First-principles data

At the DD-r2SCANH level, MgZnO2 (space group P4/mmm) (at p = 10 GPa) shows a calculated smallest direct gap of 6.348 eV. In the lab, MgZnO2 (alloy, P63mc) shows a band gap of 4.5 eV (film).

According to PET-MAD-S 1.6+D3(BJ) (machine-learned potential), α-mercury sulfide (biaxial ε_∥ = -1.6%, (11-20) plane) has a lowest optical phonon at the zone centre (negative if imaginary) of 40.70 cm⁻¹.

According to HSEsol, Ga3NSb2 (space group I-4m2) has a lowest optical phonon at the zone centre (negative if imaginary) of 39.72 cm⁻¹.

At the BEEF-vdW level, GeInSbSe (space group P3m1) shows a formation energy of -0.22 eV/atom.

At the PBEsol level, palladium (Pd) (+1.5% (111) biaxial strain, out-of-plane dimension fixed) shows a phonon-limited resistivity at 300 K of 9.1 μΩ cm. Experiment gives unstrained Pd (fcc, Fm-3m) a resistivity of 10.8 μΩ cm (273 K).

At the LDA level, Hf2CrMn3 (space group R-3m) (remark: doubtful: it includes the strain energy of another functional's geometry) shows a formation energy of -0.06 eV/atom.

According to BLYP, Ti5Mo (space group P4/mmm) has a density of states within about 0.2 eV of the Fermi level of 2.127 states/eV per atom.

At the LDA level, Ti7In (space group Fm-3m) (remark: doubtful: the average over energy may be far from the value at the Fermi level itself, and can even change the other way) shows a density of states within about 0.2 eV of the Fermi level of 1.539 states/eV per atom.

According to PET-OMAD-S (machine-learned potential), Ga3P2As (space group Pmn2_1) has a shear modulus (Hill average) of 42.64 GPa, a Young's modulus (Hill average) of 107.1 GPa, a Poisson's ratio (Hill average) of 0.256, a Vickers hardness (empirical estimate) of 6.439 GPa, a longitudinal speed of sound in a polycrystal of 5.331 km/s and a transverse speed of sound in a polycrystal of 3.053 km/s.

According to WC, RbMg4P2As (space group P4/mmm) (remark: doubtful: it includes the strain energy of another functional's geometry) has a formation energy of -0.64 eV/atom.

At the r2SCAN level, CoNi2Si6 (space group P-3m1) shows a resistivity from phonons at 300 K (in the basal plane) of 6.088 μΩ cm, a resistivity from phonons at 300 K (along c) of 7.379 μΩ cm, an electron-phonon coupling constant λ of 0.170 and an electrons' mean free path at 300 K of 31.80 nm.

At the LMBJ level, B5P4Sb (space group Imm2) shows a calculated band gap of 1.00 eV.

According to PET-OMAD-S (machine-learned potential), Y2C3N6 (space group C2/m) (remark: without LO-TO splitting) has a highest zone-center phonon frequency of 2085 cm-1.

According to HISS, Fe9Ge (space group C2/m) (at 20 GPa) has a net magnetic moment of 2.39 μB/atom.

According to optB88-vdW, Pb4SnTe5 (space group I4/mmm) has a volume of 36.1 Å³/atom.

At the HSE06 level, CsSnH2Br (space group Cm) shows a lowest optical phonon at the zone centre (negative if imaginary) of 32.73 cm⁻¹.

At the r2SCAN level, gallium vanadate (GaVO4) (space group C2/m) shows a volume of 11.3 Å³/atom.

According to mBEEF, V5Ge (space group Cmmm) (at p = 15 GPa) has a density of states within about 0.2 eV of the Fermi level of 0.817 states/eV per atom.

At the PBEsol level, Ca2Ge3O8 (space group C2/m) shows a formation energy of -2.27 eV/atom.

At the HSE06 level, LiZrCu4 (space group F-43m) shows a lowest optical phonon at the zone centre (negative if imaginary) of 102.6 cm⁻¹.

According to HSE06, MnIr3 (space group Pm-3m) (remark: doubtful) has a volume of 14.1 Å³/atom.

According to HSE06, VInPF6 (space group P3) has a formation energy of -2.38 eV/atom.

According to PBEsol, Cs2KCo3Se6 (space group C2/m) (remark: without LO-TO splitting) has a highest zone-center phonon frequency of 268 cm-1.

At the TASK level, Li2Mg2SbAs (space group P4mm) shows a hole mass (harmonic mean over directions) of 0.448 m_e.